## HgCr2Se4 in Fd-3m
r²SCAN+rVV10 results
lattice constant a: 10.775 Å
expt.: a = 10.737 Å (cubic spinel, 300 K, X-ray diffraction)

## A15 Nb₃Al in Pm3̄n, No. 223
HSE06 results
energy of formation: -0.25 eV/atom
expt.: formation enthalpy = -77 kJ/mol (powder, 298 K, Knudsen effusion vapour pressure)

## Tm2ZnS4 in Pnma, on the r2SCAN structure
HISS results
remark: 4f levels left out
calculated band gap: 3.83 eV
expt.: band gap = 3.6 eV (olivine type)

## K2CuNbS4 in Fddd
optB88-vdW results
volume: 25.9 Å³/atom
expt.: volume = 26.50 Å³/atom (diffraction)

## CeRu₂Si₂ in I4/mmm, No. 139
AM05 results
isotropic shear modulus: 79.3 GPa
isotropic Young's modulus: 205 GPa
isotropic Poisson's ratio: 0.292
elastic constant C11: 261 GPa
elastic constant C12: 159 GPa
elastic constant C13: 100 GPa
expt.: C11 = 214.5 GPa (tetragonal ThCr2Si2-type, 300 K, elastic constants reported in earlier work), C12 = 67 GPa (tetragonal ThCr2Si2-type, 300 K, elastic constants reported in earlier work), C13 = 80.6 GPa (tetragonal ThCr2Si2-type, 300 K, elastic constants reported in earlier work)

## Fe2As in P4/nmm
r²SCAN+D3 results
energy of formation: -0.05 eV/atom

## Ce₆Si₄S₁₇ in P1̄, No. 2
r²SCAN+D3 results
volume: 23.3 Å³/atom
expt.: volume = 23.41 Å³/atom (diffraction)

## β-Na₂S₂
GGA-PBEsol results
calculated band gap: 1.18 eV

## CrOCl in Pmmn, No. 59
BEEF-vdW, Reuss's bound, as under hydrostatic pressure results
bulk modulus: 24 GPa
expt.: bulk modulus = 29 GPa (orthorhombic FeOCl-type layered ambient phase, single crystal, single-crystal x-ray diffraction in diamond anvil cell)

## Mg₃Al₂Si₃O₁₂ in Ia3̄d, No. 230
r²SCAN, harmonic results
remark: without LO-TO splitting
top optical phonon: 1068 cm-1

## KBO₂ in R3̄c, No. 167
PBE0 results
volume: 14.6 Å³/atom
expt.: volume = 14.37 Å³/atom (diffraction)

## cubic perovskite CsCaCl₃
HSEsol results
lattice constant a: 5.357 Å
expt.: a = 5.396 Å (perovskite)

## UB2 in P6/mmm
revTPSS results
volume: 10.7 Å³/atom
expt.: volume = 11.28 Å³/atom (diffraction)

## HgIn₂Se₄ in I4̄, No. 82
revPBE results
energy of formation: -0.42 eV/atom

## Na₂In₂GeS₆ in Cc, No. 9
LAK results
volume: 25.9 Å³/atom
expt.: volume = 25.07 Å³/atom (293 K, diffraction)

## Mn₃B₄ in Immm, No. 71
LAK results
net moment: 1.12 μB/atom